Computed values

Hf4Zr2C3N3 (space group Pmm2) by DFT-PBEsol → D(E) averaged from about 0.4 eV below to about 0.4 eV above EF 0.245 states/eV per atom
orthorhombic La2ScZn3Ga4 (space group C222), Sn(Zn) (4-fold site), 1 out of 9 by PET-OMAD-S (machine-learned potential) → ΔE_sub -0.54 eV
cubic TlAt (space group Fm-3m), (001) slab, 10.5 Å thick by PBEsol+SOC → specific surface energy 0.10 J/m2
rhombohedral Ru3PtAl4 (space group R-3m), neutral Al(Ru) (8-fold site), calculated in a cell of 32 atoms by MGGAC → D(E) averaged from about 0.4 eV below to about 0.4 eV above EF 0.181 states/eV per atom
Ru2CuAl3, film with its surfaces parallel to the (010) planes, ~12 Å thick ({110} of the parent cubic lattice), outermost Ru replaced by W by DFT (r2SCAN) → D(E) averaged from about 0.2 eV below to about 0.2 eV above EF 0.392 states/eV per atom
monoclinic CsAuTe2Se (space group C2/c) by EV93 (remark: doubtful) → average ε∞ 7.181, direction-averaged n(0) 2.680
MgScZr, film with its surfaces parallel to the (100) planes, slab thickness of about 8 Å by DFT-PBEsol → D(E) averaged from about 0.2 eV below to about 0.2 eV above EF 1.105 states/eV per atom
W2SeTe3 (space group Cm), sheet, 4 layers by rVV10 (remark: doubtful) → IP 4.11 eV
Li2MgZnN2 (space group R3m), (11-20) surface, 5.2 Å film by r²SCAN+D4 → conduction band minimum below the vacuum level 2.74 eV
tetragonal CaFe2SiP (space group I4mm), neutral V(Si), calculated in a cell of 25 atoms by DFT (r2SCAN) (remark: doubtful) → mean outward NN displacement Δr around the defect -0.138 Å, maximum host-atom displacement Δr_max 0.181 Å
rhombohedral Fe5Pt (space group R-3m), (11-20) slab, 5.8 Å thick by DFT (r2SCAN) (remark: not the ground state) → calculated band gap 0.00 eV
tetragonal CuBS2 (space group I-42d), Pb(Cu), 1 out of 8 by hybrid DFT (HSE06) → calculated max. energy gap near EF 1.021 eV, calculated HOMO-LUMO gap 0.000 eV [observed: undoped CuBS2 (I-42d): band gap 3.61 eV (powder, UV-Vis diffuse reflectance)]
trigonal InGa5S6 (space group P3m1) by HSE06+D3(BJ) → calculated max. energy gap near EF 2.215 eV, calculated HOMO-LUMO gap 2.215 eV
orthorhombic Ta2Ru3Pd3 (space group Pmmm), Ni(Pd) (next to 2 Pd, 6 Ru and 4 Ta), 1 out of 12 by DFT (r2SCAN) → ΔE_sub 0.15 eV
tetragonal BeHg3Te4 (space group I-42m) by DFT (r2SCAN) → mean atomic volume 31.7 A^3/atom
Na4BaAs2 (space group R-3m) by PET-OMAD-S+D3(BJ) (machine-learned potential) → lowest q = 0 optical phonon frequency ν_opt (minus sign if imaginary) 73.97 cm^-1